DFT results

Within r2SCAN+rVV10, monoclinic Fr<sub>2</sub>Tl<sub>3</sub>Br<sub>5</sub> (C2/m) is found to have an atomic volume of 41 Å^3/atom. LaY3Pd12 (P4/mmm) was studied in r²SCAN, where its atomic volume equals 18 Å^3/atom. Within r²SCAN, triclinic Nb<sub>4</sub>Ru<sub>5</sub>Ir (P-1) is found to have an atomic volume of 15 Å^3/atom. tetragonal FeNiIrZn (I-4m2) was studied in r²SCAN, where its atomic volume equals 13 Å^3/atom. Within r²SCAN, Sc4Ta2Ge3C3 (C2/c) is found to have an atomic volume of 16 Å^3/atom. Within r2SCAN+rVV10, monoclinic KTlHfTe<sub>3</sub> (P2<sub>1</sub>/m) is found to have an atomic volume of 34 Å^3/atom. Within r²SCAN, orthorhombic YCu<sub>4</sub>Al (Cmmm) is found to have an atomic volume of 15 Å^3/atom. Within r2SCAN+rVV10, monoclinic Bi<sub>3</sub>AmS<sub>6</sub> (P2<sub>1</sub>/m) is found to have an atomic volume of 25 Å^3/atom. trigonal Er<sub>2</sub>GeCl<sub>2</sub> (P-3m1) was studied in r2SCAN+rVV10, where its atomic volume equals 25 Å^3/atom. Within r²SCAN, Na2HoSbS4 (P2/m) is found to have an atomic volume of 23 Å^3/atom. Within r²SCAN, Ga2SbP (I-42d) is found to have an atomic volume of 24 Å^3/atom. monoclinic C<sub>4</sub>H<sub>8</sub>AgNO<sub>3</sub>S<sub>2</sub> (P2<sub>1</sub>/c) was studied in r2SCAN+rVV10, where its atomic volume equals 11 Å^3/atom. Experiment gives it a volume of 11.59 Å³/atom (296 K, diffraction). orthorhombic Cs<sub>2</sub>TiS<sub>3</sub> (Cmcm) was studied in r2SCAN+rVV10, where its atomic volume equals 31 Å^3/atom. tetragonal Y<sub>2</sub>Pt<sub>3</sub>CuSn<sub>4</sub> (P-4m2) was studied in r²SCAN, where its atomic volume equals 21 Å^3/atom. B19 TiPt was studied in r²SCAN, where its atomic volume equals 15 Å^3/atom. When TiPt (Pm-3m) is measured, the volume is 16.26 Å³/atom (diffraction). Within r²SCAN, orthorhombic Co<sub>5</sub>Ga<sub>3</sub>Sn<sub>2</sub> (Cmcm) is found to have an atomic volume of 14 Å^3/atom. Within r2SCAN+rVV10, trigonal TlMgInCl<sub>6</sub> (P-31c) is found to have an atomic volume of 28 Å^3/atom. rhombohedral Rb<sub>2</sub>Np<sub>3</sub>ZrO<sub>12</sub> (R-3m) was studied in r²SCAN, where its atomic volume equals 18 Å^3/atom. Within r²SCAN, cubic La<sub>3</sub>Pt<sub>6</sub>Zn<sub>2</sub> (Im-3m) is found to have an atomic volume of 21 Å^3/atom. La2YBi2 (P4/mbm) was studied in r2SCAN+rVV10, where its atomic volume equals 33 Å^3/atom. orthorhombic SrO<sub>2</sub> (Immm) was studied in r²SCAN, where its atomic volume equals 15 Å^3/atom. When SrO2 (I4/mmm) is measured, the volume is 13.76 Å³/atom (diffraction). Within r²SCAN, Sr2AuGa7 (P-4m2) is found to have an atomic volume of 21 Å^3/atom. Within r²SCAN, orthorhombic VW<sub>3</sub>Mo<sub>4</sub> (Pmmm) is found to have an atomic volume of 15 Å^3/atom. monoclinic Cs<sub>3</sub>ThPu<sub>2</sub>Te<sub>6</sub> (C2/m) was studied in r2SCAN+rVV10, where its atomic volume equals 41 Å^3/atom.